Fe6TeO12 [R-3, no. 148]; HSE06; calculated band gap 3.1 eV
Al4CaAs4S [P3m1, no. 156]; r²SCAN; magnetic moment 0.0 μB per atom
CaF2 (calcium fluoride) [P4/nmm, no. 129]; r²SCAN; shear modulus 21 GPa; Young's modulus 58 GPa; vs measured: CaF2 (Fm-3m): Young's modulus = 96.5 GPa (single crystal); CaF2 (fluorite, Fm-3m): shear modulus = 42.4 GPa (298 K)
ZnGa2Se4 [P21/m]; r2SCAN+rVV10; bulk modulus 42 GPa; vs measured: ZnGa2Se4 (defect stannite, I-42m): bulk modulus = 47 GPa (powder, 300 K, high-pressure X-ray diffraction)
α-rubidium azide; r²SCAN; density 2.84 g/cm³; cohesive energy 3.96 eV/atom; vs measured: density = 2.79 g/cm³ (tetragonal, 298 K)
YRhZnSi [Pnma]; r²SCAN; magnetic moment 0.0 μB per atom
GaRu8CrTi3Ge3 [Pm-3m, no. 221], double counting: fixed, bands: r2scan, kelvin: 600; r2SCAN+DMFT at 600 K with a fixed double counting, paramagnetic; paramagnet's gap by DMFT 0.0 eV; paramagnet's largest lasting local moment along one axis by DMFT 1.92 μB
Ta2V [Cmmm]; r2SCAN+rVV10 (remark: the magnetic order is undecided); largest atomic moment 0.80 μB; magnetisation 0.00 T; size of the spin polarisation at Fermi level 0.00 %; lead of parallel spins over the best other order -1.7 meV per magnetic atom
LaAl2 (lanthanum dialuminide) [I41/amd, no. 141]; r²SCAN; volume 26 Å³ per atom
TaAgS3 [Cmcm, no. 63]; r2SCAN+rVV10; magnetic moment 0.0 μB per atom
Ti5Co2NiC5 [P4/mmm]; r²SCAN; volume 11 Å³ per atom
SnOHBr [Pbam, no. 55]; r2SCAN+rVV10; magnetic moment 0.0 μB per atom
LaLi6As3 [R3m, no. 160]; HSE06; calculated least direct gap 2.38 eV; calculated band gap with spin-orbit coupling 1.53 eV
PdH (palladium hydride) [Fm-3m, no. 225]; derived from the RPA on the volume (on r2SCAN's orbitals); density by the RPA 10.44 g/cm³
ZrO4C [C2, no. 5]; r2SCAN+rVV10; calculated least direct gap 4.36 eV
Ti2Pd3Mg2O12 [C2/m, no. 12]; r2SCAN+U; formation energy -1.9 eV per atom
(01-15)-oriented WV8Ge surface [R-3m, no. 166]; r²SCAN; surface energy 2.6 J/m²
LuAl3C3 [R-3]; HSE06; Young's modulus in HSE06 292 GPa; shear modulus 123.6 GPa; bulk modulus in HSE06 153 GPa
HfNa2S3 [C2/m, no. 12]; r²SCAN; volume 21 Å³ per atom
RuCo4La [Cmmm, no. 65]; PBEsol; bulk modulus 143 GPa
AlMn3Hf2 [R-3m, no. 166]; r²SCAN; largest atomic moment 3.25 μB; magnetisation 0.00 T; size of the spin polarisation at Fermi level 0.00 %; lead of parallel spins over the best other order -85.3 meV per magnetic atom
Al4Mn3WSi4 [C2, no. 5]; r²SCAN; largest atomic moment 2.12 μB; magnetisation 0.07 T; size of the spin polarisation at Fermi level 100 %; lead of parallel spins over the best other order -153 meV per magnetic atom
α-copper(II) orthovanadate [P-1, no. 2]; r2SCAN+U; bulk modulus 78 GPa; vs measured: bulk modulus = 52 GPa (high-pressure synchrotron X-ray diffraction)
(10-10)-oriented WC-type tantalum mononitride surface; r²SCAN; surface energy 3.1 J/m²